First-principles data

Al5As3Ga2P4 (R3m, rhombohedral), biaxial ε_∥ = +1%, (10-10) plane by DFT (PBEsol) -> volume 21.7 Å³ per atom
ScTe (P6_3/mmc, hexagonal), biaxial ε_∥ = +2%, (0001) plane by r2SCAN meta-GGA -> volume 25.9 Å³ per atom [expt.: unstrained ScTe (P63/mmc): volume 24.71 Å³/atom (293 K, diffraction)]
Ni4S4Ti (I-42m, tetragonal) by r2SCAN meta-GGA -> volume 15.5 Å³ per atom
Re3S4SnTe4 (R3m, rhombohedral) by MACE-MPA-0 (machine-learned potential) -> volume 25.2 Å³ per atom
C7H5Br2NO2 (P-1), at 3 GPa by SevenNet-l3i5+D3(BJ) (machine-learned potential) (remark: doubtful: it relaxed to a cell whose proportions differ from the given one's by over 8%) -> volume 10.3 Å³ per atom [expt.: C7H5Br2NO2 (P-1) at ambient pressure: volume 12.35 Å³/atom (293 K, diffraction)]
β-Na3S4Sb by DFT (PBEsol) -> volume 22.5 Å³ per atom [expt.: Na3S4Sb (P-421c): volume 23.39 Å³/atom (diffraction)]
NiSi2Zr (Cmcm, orthorhombic) by DFT (PBEsol) -> volume 14.3 Å³ per atom
HfPt3S4Se4 (P3m1, trigonal), at 1 GPa by r²SCAN+D3(BJ) -> volume 20.4 Å³ per atom
Ge4Sn2STe5 (P3m1) by DFT (PBEsol) -> volume 26.6 Å³ per atom
Ta3WS6 (R3), +1.6% uniaxial strain along [11-20] by DFT (PBEsol) -> volume 17.2 Å³ per atom
CoNiP (P4/nmm, tetragonal) by WC -> volume 10.7 Å³ per atom
Ag4Al3 (I4mm), -1.2% biaxial strain in the (001) plane by PET-OMAD-S (machine-learned potential) -> volume 16.1 Å³ per atom